First-principles data

Q: What does r2SCAN meta-GGA give for GdPtAs (P-6m2)?
A: The volume is 20.7 Å³ per atom.

Q: What does r²SCAN+rVV10 give for MnNiSn4 (I4/mcm)?
A: The volume is 20.2 Å³ per atom.

Q: What does r2SCAN meta-GGA give for RbDy2CuSe4 (Cmcm)?
A: The volume is 26.2 Å³ per atom.
Experimentally, it has a volume of 25.94 Å³/atom (diffraction).

Q: What does r2SCAN meta-GGA give for AlTiCu2 (Fm-3m, #225)?
A: The volume is 13.4 Å³ per atom.
In the lab, it shows a volume of 13.66 Å³/atom (diffraction).

Q: What does r2SCAN meta-GGA give for FeMn2Si (Cmcm, #63)?
A: The volume is 12.1 Å³ per atom.

Task: estimate the HSE06 hybrid DFT result for AgRb2P (Cmcm, #63).
Answer: volume 31.9 Å³ per atom

Q: What does r²SCANh give for BaGe2S5 (C2)?
A: The volume is 25.4 Å³ per atom.
When BaGe2S5 (Fd-3m) is measured, the volume is 25.84 Å³/atom (diffraction).

Q: What does GGA-PBE give for Pb2BrF3 (P31m, #157)?
A: The volume is 21.2 Å³ per atom.

Q: What does r2SCAN meta-GGA give for Ni3Li3Ge2 (P-4m2, #115)?
A: The volume is 11.5 Å³ per atom.

Task: estimate the r2SCAN meta-GGA result for RbPt4Sb2 (Cmmm).
Answer: volume 23.8 Å³ per atom

Task: estimate the r²SCAN+rVV10 result for cobalt(II) iodide (CoI2) (I-42d, #122).
Answer: volume 35.0 Å³ per atom

Task: estimate the r²SCAN+U result for MnSrO2 (P3121, #152).
Answer: volume 16.0 Å³ per atom